formula & symmetry & case & method & remark & theoretical direct band gap [eV] & experimental value \\
\hline
C$_2$Br$_4$S$_2$ & P2$_1$/c & - & ωB97X & - & 8.555 & - \\
RbAlSi & P$\bar{6}$m2 & - & WC & - & 0.682 & - \\
Ba$_3$Sr$_3$As$_2$PBr$_3$ & Cm & +2.4% (010) biaxial strain & HSE06 hybrid DFT & - & 2.067 & - \\
TeSeO6 & R-3 & +1.2% uniaxial strain along [0001] & HSE06 hybrid DFT & - & 2.546 & - \\
γ′-GaSe & R-3m & -4.5% biaxial strain in the (0001) plane, other dimensions held & PBEsol+D3 & - & 1.630 & unstrained GaSe (2H epsilon layered hexagonal, P-6m2): smallest direct gap 2.02 eV (300 K, optical absorption) \\
ordered W$_{0.5}$Mo$_{0.5}$S$_2$ & P$\bar{6}$m2 & -1% [11$\bar{2}$0] uniaxial strain & GFN1-xTB (tight binding) & doubtful: it relaxed to a cell whose proportions differ from the given one's by over 8% & 1.168 & unstrained W0.5Mo0.5S2 (alloy, P63/mmc): smallest direct gap 1.85 eV (photoluminescence) \\
Ba$_3$Ti$_2$O$_7$ & Fmm2 & -0.75% [010] uniaxial strain & HLE17 & - & 2.703 & - \\
cubic BaF2 & Fm-3m & started as fluorite & HSE06 hybrid DFT & - & 8.875 & smallest direct gap 11.0 eV (far-UV reflectance) \\
MgZrIrAl & F-43m & - & HSE06 hybrid DFT & - & 2.030 & - \\
Cd5HgSe4Te2 & P3m1 & - & r2SCAN-L & doubtful: the gap is so narrow that the bands may be crossed or inverted & 0.060 & - \\
ScGaAl$_2$N$_4$ & Pmm2 & - & WC & - & 2.594 & - \\
NbIrSi & F$\bar{4}$3m & with the lattice vectors of NbIrGe & HSE06 hybrid DFT & - & 1.779 & - \\
GaAl$_2$N$_3$ & P$\bar{3}$m1 & pressurized to 2 GPa & DSH & - & 6.237 & GaAl2N3 (alloy, P63mc): band gap 4.87 eV (film, optical transmittance and reflectance) \\
bismuth thioiodide & P3m1 & - & rVV10 & - & 1.792 & BiSI (Pnma): smallest direct gap 1.63 eV (room-temperature photoluminescence peak) \\
RbNaCdSe2 & I-4m2 & on the lattice of RbNaCdS2 & HSE06 hybrid DFT & - & 2.109 & - \\
HfZr$_3$S$_3$Se$_5$ & P3m1 & - & rVV10 & - & 0.895 & - \\